First-principles data

Crystal  Symmetry  System  experimental value  Theory  Remark  Result
TaTiV2O8  Cm  -  -  CHGNet 0.3.0 (machine-learned potential)  -  volume 12.8 Å³ per atom
Ca₂LaTaO₆  Pmm2  at 2 GPa  -  r²SCAN  -  calculated smallest direct gap 2.857 eV
Ca₂Au₃Sb₃O₈  R32  -  -  SevenNet-l3i5 (machine-learned potential)  -  volume 15.2 Å³ per atom
R8 elemental silicon  R3̄  -  Si (diamond, Fd-3m): highest zone-centre phonon = 520.2 cm⁻¹ (single crystal, 298 K, Raman scattering)  GGA-PBEsol  without LO-TO splitting  top optical phonon 483 cm⁻¹
cinnabar mercuric telluride  -  -  HgTe (F-43m): band gap = 0.0 eV (300 K)  HSE  -  calculated smallest direct gap 1.052 eV
YScAlN₃  P3m1  -  -  HSE  -  calculated smallest direct gap 2.583 eV
CdSO₄ (cadmium(II) sulfate)  Cmcm  -  CdSO4 (Pmn21): volume = 12.12 Å³/atom (diffraction)  MACE-MPA-0 (machine-learned potential)  -  volume 13.9 Å³ per atom
MoVN₂  P4/mmm  -  -  r²SCAN  -  mean Fermi velocity 4.478 10⁵ m/s